Computed values

DFT-LDA predicts that Au5 Pd1 in #65 (remark: doubtful: it includes the strain energy of another functional's geometry) has an E_f of -0.03 eV/atom.
DFT (r2SCAN) predicts that Cr1 Mo1 V2 in #216 (-1.5% biaxial strain in the (001) plane) has a mass density of 7.954 g cm⁻³, a mean nearest-neighbour (NN) spacing of 2.569 Å, a shortest Cr–X distance (X in the first shell) of 2.569 Å, a longest Cr–X distance (X = first-shell neighbor) of 2.569 Å and a relative change in the (001) interplanar spacing of 1.316 %.
DD-RSH-CAM predicts that RbMgH2Cl in P4/mmm has a theoretical energy gap of 4.29 eV.
DD-PBE0 predicts that Bi2O2Se in I4/mmm has a theoretical energy gap of 0.97 eV.
PET-OMat-S (machine-learned potential) predicts that Hf1 Nb2 O10 W1 in #99 has a Hill shear modulus of 30.17 GPa, a Young's modulus E in the Hill approximation of 82.65 GPa and a ν (Hill average) of 0.370.
DFT (PBEsol) predicts that Br3 In2 Na1 in #71 has a CBM effective mass of 0.39 m0.
hybrid DFT (HSE06) gives Ge1 Mn2 Se4 in #65 (on the lattice of Mn2SnSe4) (remark: doubtful) a theoretical energy gap of 0.54 eV.
MN15 gives Au1 Ga1 Mg2 Se4 in #121 a cell volume per atom of 25.3 A^3/atom.
DFT (r2SCAN) predicts that PtAu in R-3m has a DOS near E_F (about ±0.2 eV) of 0.529 states/eV per atom, a mean Fermi speed of 7.015 10⁵ m/s, a Drude plasma energy ħω_p averaged over directions of 6.926 eV, an ab-plane unscreened plasma frequency of 7.242 eV, an ω_p ∥ c of 6.245 eV and a directionally averaged resistivity–mean free path product of 8.569 10⁻¹⁶ Ω m².
DFT (r2SCAN) gives Au1 Cu1 Pd1 in #107 a cell volume per atom of 14.6 A^3/atom.
hybrid DFT (HSE06) gives NaIrS2 in R-3m a theoretical energy gap of 2.15 eV.
PET-OMat-S (machine-learned potential) predicts that C4 Sn2 Ti1 Zr1 in #156 has a bulk modulus B of 131 GPa.
DFT (r2SCAN) predicts that Li1 N1 O4 Zn1 in #82 (remark: doubtful) has a directionally averaged hole effective mass (harmonic mean) of 3.421 m0.
MACE-MPA-0 (machine-learned potential) gives Cs2 O4 P1 Tl1 in #44 a cell volume per atom of 22.3 A^3/atom.
hybrid DFT (HSE06) gives As1 Ge5 W3 in #5 (on the lattice of Ta3Ge5As) a DOS near E_F (about ±0.2 eV) of 0.326 states/eV per atom.
hybrid DFT (HSE06) gives Cl6 Rb2 Se1 in #225 a cell volume per atom of 29.6 A^3/atom. In the lab, it shows a volume of 27.59 Å³/atom (diffraction).
rVV10 predicts that mercuric cyanamide (HgCN2) in #14 has an E_f of 0.41 eV/atom. Measurements on HgCN2 (phase not stated) find a formation enthalpy of 276 kJ/mol (298 K).
optB86b-vdW predicts that InGa3Te4I4 in P1 (remark: doubtful: it includes the strain energy of another functional's geometry) has an E_f of -0.53 eV/atom.
PBEsol+SOC predicts that Al1 Co1 Ir1 Zr1 in #216 (+2.4% biaxial strain in the (001) plane, other dimensions held) has a DOS near E_F (about ±0.2 eV) of 0.361 states/eV per atom, a maximum local spin moment of 1.000 μB and a magnitude of the largest atomic orbital magnetic moment of 0.022 μB.
PET-OMat-S (machine-learned potential) predicts that F6 Mo1 Pb1 in #166 (on the lattice of BaMoF6) has a lowest ω_opt(Γ) (< 0 if imaginary) of 61.47 1/cm.
DFT (PBEsol) gives CaZn2As2 in P-3m1 a CBM effective mass of 0.19 m0.
r2SCAN+rVV10 gives P4 Sn1 Tl2 Zn1 in #121 a theoretical energy gap of 0.20 eV.
DFT (PBEsol) predicts that beta-beryllia (-1% uniaxial strain along [110]) has a lowest ω_opt(Γ) (< 0 if imaginary) of 178.0 1/cm.
r2SCAN+D3(BJ)-ATM gives Cs2Cu2SSe in Amm2 (remark: doubtful) a directionally averaged hole effective mass (harmonic mean) of 0.574 m0.
MACE-MPA-0 (machine-learned potential) predicts that B3 N2 P1 in #156 has a C44 of 160.2 GPa, a ν (Hill average) of 0.278, an empirically predicted hardness H_V of 20.40 GPa, a longitudinal wave velocity of the polycrystalline aggregate of 11.58 km/s, a polycrystalline transverse sound velocity of 6.417 km/s and an elastic Debye temperature θ_D of 1077 K.
hybrid DFT (HSE06) gives zinc orthosilicate (Zn2SiO4) in #121 (+1% uniaxial strain along [001], other dimensions held) a theoretical energy gap of 4.55 eV. Experiment gives unstrained Zn2SiO4 (willemite, R-3) a band gap of 5.4 eV.
hybrid DFT (HSE06) predicts that Cu3AgCl4 in I-42m (+1.6% biaxial strain in the (001) plane, other dimensions held) (remark: without LO-TO splitting) has an ω_max(Γ) of 213 1/cm.
RS-DDH predicts that Al1 Au1 Se2 in #84 has a theoretical energy gap of 4.00 eV.
HSE12s predicts that Hf1 Pt1 Se6 Sn1 in #146 (at 1.5 GPa) has a theoretical minimum direct energy gap of 1.719 eV.
DFT (PBEsol) predicts that Mo1 Ta2 W1 in #225 has a cell volume per atom of 16.4 A^3/atom.
MACE-MPA-0 (machine-learned potential) gives InSiP in R3m a lowest ω_opt(Γ) (< 0 if imaginary) of 49.12 1/cm.
DFT (PBEsol) predicts that Li1 O4 Rb1 Te1 in #82 has a theoretical energy gap of 3.03 eV.